crystal & space group & system & measured & functional & remark & result \\
\hline
Al2CoCu & P4/mmm, tetragonal & - & - & optB86b-vdW+SOC & - & net magnetic moment 0.10 μB per atom \\
Ta2GaC MAX phase & P63/mmc & +1% biaxial strain in the (0001) plane & - & PET-MAD-S 1.6 (machine-learned potential) & - & energy relative to the unstrained cell 2.183 meV/atom; mean in-plane stress, positive in tension 2.380 GPa \\
Ag3CuRu2 & Amm2, orthorhombic & - & - & r2SCAN & - & density of states within about 0.2 eV of the Fermi level 0.654 states/eV per atom; spin polarisation near the Fermi level -50.33 %; largest spin moment on one atom 1.864 μB \\
BiFeO6Pb2 & Fm-3m, cubic & - & - & r2SCAN & - & density of states within about 0.2 eV of the Fermi level 0.068 states/eV per atom; spin polarisation near the Fermi level 45.39 %; largest spin moment on one atom 4.035 μB \\
S2Sb & C2/m, monoclinic & -3% biaxial strain in the (001) plane & - & r2SCAN+D3(BJ) & - & volume 23.3 Å³ per atom \\
ordered Ti0.8Zr0.2Se2 & P-3m1, trigonal & - & - & optB88-vdW & doubtful: it includes the strain energy of another functional's geometry & formation energy -1.25 eV per atom \\
TiTaNbN3 & P3m1 & - & - & PET-OMat-S (machine-learned potential) & - & lowest optical phonon at the zone centre (negative if imaginary) 94.15 cm⁻¹ \\
V2GaC & P63/mmc & - & - & PBEsol & - & density of states within about 0.2 eV of the Fermi level 0.564 states/eV per atom; shear modulus (Hill average) 134.8 GPa; Young's modulus (Hill average) 327.1 GPa; elastic constant C11 358.2 GPa; elastic constant C12 81.32 GPa; elastic constant C13 126.7 GPa \\
Al2CoNi & Pmma, orthorhombic & +2% biaxial strain in the (010) plane & - & LDA & - & calculated band gap 0.00 eV \\
AlCu2Pd & P4/mmm, tetragonal & - & - & EAM (force field) & doubtful: it relaxed to a cell whose proportions differ from the given one's by over 8% & bulk modulus 115 GPa \\
Sn2Sr3Zn2 & Immm, orthorhombic & -1.5% biaxial strain in the (001) plane & - & SevenNet-0 (machine-learned potential) & - & volume 31.0 Å³ per atom \\
BiKMg2NaSb & Aem2, orthorhombic & - & - & evGW0@PBEsol & - & calculated band gap 0.94 eV \\
Ag5Sc & C2/m, monoclinic & +2% biaxial strain in the (010) plane & - & r2SCAN & doubtful & energy relative to the unstrained cell 1.692 meV/atom \\
LaLuNi4Ga2 & P-6m2 & - & - & PBEsol & - & calculated band gap 0.00 eV \\
Ga4S7Sn & Pc, monoclinic & +2% biaxial strain in the (001) plane & unstrained Ga4S7Sn (Pc): band gap = 3.1 eV & PBE0 & - & calculated smallest direct gap 3.896 eV \\
CaGaPbPt2 & P4/nmm, tetragonal & -0.8% biaxial strain in the (001) plane & - & r2SCAN & doubtful & energy relative to the unstrained cell 0.498 meV/atom \\